DFT results

orthorhombic lead tin titanium sulfide Pb2SnTiS6 [No. 38]
functional: PBEsol
calculated density: 4.762 g/cm³
mean nearest-neighbour distance: 2.411 angstrom
lattice constant a: 8.134 angstrom
lattice constant b: 7.279 angstrom
length of lattice vector c: 9.110 angstrom
avg. NN distance at the Sn site (6 neighbors): 2.809 angstrom

cubic potassium silver aluminum chloride K2AgAlCl6 [No. 225], under biaxial strain of +1.6% in the (001) plane
functional: PBE
calculated density: 2.661 g/cm³
mean nearest-neighbour distance: 2.633 angstrom
d_min(Ag–first shell): 2.644 angstrom
maximum first-shell Ag–neighbour separation r_max: 2.798 angstrom
out-of-plane strain ε_⊥ for the (001) orientation: -1.482 %

cubic Ni-Pt-Cu compound NiPtCu6 [No. 225]
functional: PBE
calculated density: 10.66 g/cm³
mean nearest-neighbour distance: 2.596 angstrom
lattice constant a: 7.342 angstrom
avg. NN distance at the Ni site (12 neighbors): 2.596 angstrom

hexagonal LuH3O3 [No. 173]
functional: PBEsol
calculated density: 6.703 g/cm³
mean nearest-neighbour distance: 1.172 angstrom
lattice constant a: 6.148 angstrom
length of lattice vector c: 3.420 angstrom
avg. NN distance at the Lu site (12 neighbors): 2.423 angstrom

monoclinic Pb2SiC [No. 8]
functional: r2SCAN
calculated density: 8.659 g/cm³
mean nearest-neighbour distance: 2.226 angstrom
lattice constant a: 19.80 angstrom
lattice constant b: 3.337 angstrom
length of lattice vector c: 5.438 angstrom
lattice angle β of the conventional cell: 104.0 degrees

cubic Zr-Hg compound ZrHg3 [No. 221]
functional: PBE
calculated density: 13.06 g/cm³
mean nearest-neighbour distance: 3.147 angstrom
lattice constant a: 4.450 angstrom
avg. NN distance at the Hg site (12 neighbors): 3.147 angstrom
experiment: a = 4.368 Å (L1_2)

LiTiPd2 [Fm-3m]
functional: PBEsol
calculated density: 7.904 g/cm³
mean nearest-neighbour distance: 2.633 angstrom
lattice constant a: 6.082 angstrom
avg. NN distance at the Pd site (8 neighbors): 2.633 angstrom

hexagonal Nb-Al compound NbAl [No. 187]
functional: PBE
calculated density: 5.739 g/cm³
mean nearest-neighbour distance: 2.873 angstrom
lattice constant a: 2.940 angstrom
length of lattice vector c: 4.635 angstrom
avg. NN distance at the Nb site (12 neighbors): 2.906 angstrom

trigonal ordered Al0.5Ga0.5N [No. 156]
functional: PBEsol
calculated density: 4.740 g/cm³
mean nearest-neighbour distance: 1.911 angstrom
lattice constant a: 3.147 angstrom
length of lattice vector c: 15.28 angstrom
avg. NN distance at the Al site (4 neighbors): 1.905 angstrom

gamma-CuI [F-43m]
functional: PBE+D3(BJ)
calculated density: 5.957 g/cm³
mean nearest-neighbour distance: 2.583 angstrom
lattice constant a: 5.966 angstrom
d_min(Cu–any atom): 2.583 angstrom
experiment: density = 5.67 g/cm³ (marshite), a = 6.04 Å (zincblende (B3), 298 K)

trigonal hafnium tin oxide Hf3SnO8 [No. 164]
functional: PBE+D3(BJ)
calculated density: 7.807 g/cm³
mean nearest-neighbour distance: 2.103 angstrom
lattice constant a: 3.226 angstrom
length of lattice vector c: 18.46 angstrom
avg. NN distance at the O site (3 neighbors): 2.103 angstrom

hexagonal hafnium molybdenum sulfide HfMoS4 [No. 187]
functional: PBE+D3(BJ)
calculated density: 5.790 g/cm³
mean nearest-neighbour distance: 2.478 angstrom
lattice constant a: 3.329 angstrom
length of lattice vector c: 12.03 angstrom
avg. NN distance at the Hf site (6 neighbors): 2.513 angstrom

cubic SrZrO3 [Pm-3m]
functional: PBE
calculated density: 5.187 g/cm³
mean nearest-neighbour distance: 2.259 angstrom
lattice constant a: 4.172 angstrom
avg. NN distance at the Zr site (6 neighbors): 2.086 angstrom
experiment: density = 5.48 g/cm³ (cubic, theoretical density), a = 4.154 Å (cubic perovskite)

tetragonal Ba8Bi4OH2 [No. 139]
functional: PBEsol
calculated density: 6.371 g/cm³
mean nearest-neighbour distance: 2.932 angstrom
length of lattice vector c: 37.92 angstrom
average distance from the Bi site to its first coordination shell: 3.752 angstrom
experiment: a = 5.191, c = 38.376 Å (X-ray diffraction)

trigonal Cu-Pt compound Cu2Pt3 [No. 164]
functional: PBE
calculated density: 15.43 g/cm³
mean nearest-neighbour distance: 2.522 angstrom
lattice constant a: 4.157 angstrom
length of lattice vector c: 5.122 angstrom
average distance from the Pt site to its first coordination shell: 2.717 angstrom

orthorhombic potassium scandium lead oxide KScPb2O6 [No. 38]
functional: PBEsol
calculated density: 6.440 g/cm³
mean nearest-neighbour distance: 2.172 angstrom
lattice constant a: 8.458 angstrom
lattice constant b: 5.893 angstrom
length of lattice vector c: 6.149 angstrom
avg. NN distance at the Pb site (6 neighbors): 2.172 angstrom

cubic K3CoF6 (potassium hexafluorocobaltate(III)) [No. 225], under biaxial strain of +4.5% in the (001) plane
functional: PBEsol
calculated density: 2.705 g/cm³
mean nearest-neighbour distance: 2.216 angstrom
d_min(Co–first shell): 1.861 angstrom
maximum first-shell Co–neighbour separation r_max: 1.966 angstrom
out-of-plane strain ε_⊥ for the (001) orientation: -1.798 %
experiment: unstrained K3CoF6 (cubic, Fm-3m): density = 3.11 g/cm³

cubic V-Co-Ni compound V6CoNi [No. 200], +2% [001] uniaxial strain
functional: PBEsol
calculated density: 7.143 g/cm³
mean nearest-neighbour distance: 2.364 angstrom
d_min(Ni–first shell): 2.564 angstrom
maximum first-shell Ni–neighbour separation r_max: 2.611 angstrom
mean transverse strain ε_trans: -0.449 %

rhombohedral silver scandium selenide AgScSe2 [No. 166]
functional: PBE
calculated density: 5.790 g/cm³
mean nearest-neighbour distance: 2.778 angstrom
lattice constant a: 3.949 angstrom
length of lattice vector c: 19.80 angstrom
d_min(Ag–any atom): 2.893 angstrom
experiment: AgScSe2 (orthorhombic, AgErSe2 type, P212121): density = 5.33 g/cm³ (X-ray density)

hexagonal W3TaS4Se4 [No. 187]
functional: PBE+D3(BJ)
calculated density: 8.609 g/cm³
mean nearest-neighbour distance: 2.486 angstrom
lattice constant a: 3.252 angstrom
length of lattice vector c: 24.77 angstrom
avg. NN distance at the Ta site (6 neighbors): 2.456 angstrom

orthorhombic GaAl2BSb4 [No. 25]
functional: PBEsol
calculated density: 4.950 g/cm³
mean nearest-neighbour distance: 2.541 angstrom
lattice constant a: 4.157 angstrom
lattice constant b: 4.172 angstrom
length of lattice vector c: 12.02 angstrom
average distance from the Sb site to its first coordination shell: 2.566 angstrom

rock-salt yttrium monoselenide [No. 225], under biaxial strain of -2.4% in the (001) plane
functional: r2SCAN
calculated density: 6.092 g/cm³
mean nearest-neighbour distance: 2.811 angstrom
d_min(Y–first shell): 2.811 angstrom
maximum first-shell Y–neighbour separation r_max: 2.896 angstrom
out-of-plane strain ε_⊥ for the (001) orientation: 0.579 %

monoclinic zirconium titanium nitride Zr2TiN3 [No. 10]
functional: PBE
calculated density: 6.623 g/cm³
mean nearest-neighbour distance: 2.213 angstrom
lattice constant a: 5.508 angstrom
lattice constant b: 3.181 angstrom
length of lattice vector c: 7.794 angstrom
lattice angle β of the conventional cell: 90.01 degrees

trigonal Pt-Cu compound PtCu2 [No. 164]
functional: PBE
calculated density: 13.26 g/cm³
mean nearest-neighbour distance: 2.586 angstrom
lattice constant a: 2.699 angstrom
length of lattice vector c: 6.393 angstrom
avg. NN distance at the Pt site (12 neighbors): 2.697 angstrom